DFT results

Calculations on BaPdAgZn [R3m, #160] with HSE06 yield a computed energy gap of 0.00 eV. With HISS+SOC, we obtain for chalcopyrite silver aluminum diselenide a computed energy gap of 2.73 eV. In the lab, it shows a band gap of 2.5 eV. Calculations on LaLuCo2Si2 [Imma, #74] (-2.4% uniaxial strain along [100]) with HSE06 (remark: doubtful) yield a computed energy gap of 0.20 eV. Calculations on ordered Mg0.5Zn0.5S0.75Se0.25 [R3m, #160] with B1WC yield a computed energy gap of 2.84 eV. Calculations on chalcopyrite magnesium germanium diphosphide with r2SCAN yield a computed energy gap of 1.73 eV. Experimentally, MgGeP2 (sphalerite, F-43m) has a band gap of 2.0 eV. Calculations on Al2S3 [Cc] with PBEsol yield a computed energy gap of 2.41 eV. Measurements on Al2S3 (P61) find a band gap of 4.1 eV. With LDA (VWN), we obtain for V2Se [P4/nmm, #129] a computed energy gap of 0.00 eV. Calculations on Sr3GeO5 [P-43m] with TPSSh yield a computed energy gap of 3.49 eV. With HSE06, we obtain for SrYPt2 [Amm2] (on the lattice of CaYPt2) a computed energy gap of 0.00 eV. Calculations on Ga3AlAsSb3 [Pmm2] (-1.2% biaxial strain in the (100) plane) with SCAN0 yield a computed energy gap of 1.72 eV. With HSE06, we obtain for NbNiCuAl [F-43m, #216] a computed energy gap of 0.00 eV. With HSE06+D3(BJ), we obtain for Bi3InS6 [R3m, #160] (+4.5% biaxial strain in the (0001) plane, other dimensions held) a computed energy gap of 1.24 eV. With HSE06, we obtain for CaHfSi2O7 [C2, #5] a computed energy gap of 6.95 eV. Calculations on LuScSe2O6F2 [Pm, #6] with mTASK yield a computed energy gap of 5.21 eV. With PBEsol, we obtain for ScIrCoO6 [P312, #149] (on the lattice of LaIrCoO6) a computed energy gap of 0.00 eV. Calculations on PtNO2F6 [Cmmm, #65] (at 2 GPa) with HSE06+D3(BJ) (remark: doubtful) yield a computed energy gap of 1.40 eV. With TASK, we obtain for stannite CZGSe (-1% biaxial strain in the (001) plane) a computed energy gap of 0.46 eV. In the lab, unstrained Cu2ZnGeSe4 (phase not stated) shows a band gap of 1.57 eV (300 K, direct, average or recommended value). Calculations on Mo4Cu [I4/m, #87] (on the lattice of Mo4Ag) with HISS yield a computed energy gap of 0.00 eV. With r2SCAN+SOC, we obtain for MoB [I41/amd] (+2.25% shear strain between [110] and [001]) a computed energy gap of 0.00 eV. Measurements on unstrained MoB (α, I41/amd) find a band gap of 0 eV (metallic, no gap). With HSE06, we obtain for Ba3PtAu2Sb3 [R32, #155] a computed energy gap of 0.00 eV. With optB86b-vdW, we obtain for FeCo3Pd2 [P2/m, #10] a computed energy gap of 0.00 eV. Calculations on caesium silver bismuth chloride double perovskite (-1.6% biaxial strain in the (001) plane) with HSE06 yield a computed energy gap of 2.69 eV. When unstrained Cs2AgBiCl6 (elpasolite (double perovskite), Fm-3m) is measured, the band gap is 2.77 eV (powder, indirect). With HSE06, we obtain for As2SSe2 [Immm] a computed energy gap of 0.00 eV. As measured, As2SSe2 (amorphous) has an optical gap of 1.62 eV (298 K, photon energy where absorption coefficient is about 8 cm-1, optical transmission). With PBEsol, we obtain for MgZn2Te3 [P31m, #157] a computed energy gap of 1.27 eV. Calculations on ordered Sc0.5In0.25Ga0.25N [P3m1, #156] (-0.8% uniaxial strain along [0001]) with GW (G0W0@r2SCAN) yield a computed energy gap of 2.50 eV. Calculations on Hf2WSi6 [C222, #21] with HSE06 yield a computed energy gap of 0.00 eV. Calculations on As4S3O [P1, #1] with HSE06+D3(BJ) (remark: doubtful) yield a computed energy gap of 0.68 eV. With MS2, we obtain for alpha-wolfram (+0.75% uniaxial strain along [110]) a computed energy gap of 0.00 eV. Measurements on unstrained W (Im-3m) find a band gap of 0 eV (a metal, no gap). Calculations on FrRb2TaO4 [I-42m, #121] with DD-PBE0 yield a computed energy gap of 6.59 eV. With PBEsol0, we obtain for Al2BN2P [Imm2, #44] a computed energy gap of 2.40 eV. Calculations on Ga2AlP3 [P3m1] (+2% biaxial strain in the (0001) plane, other dimensions held) with r2SCAN0 yield a computed energy gap of 3.08 eV. Calculations on Ba2Zn2SiAl [P-6m2] (on the lattice of Ba2Zn2SiSn) with PBEsol+D3 yield a computed energy gap of 0.00 eV.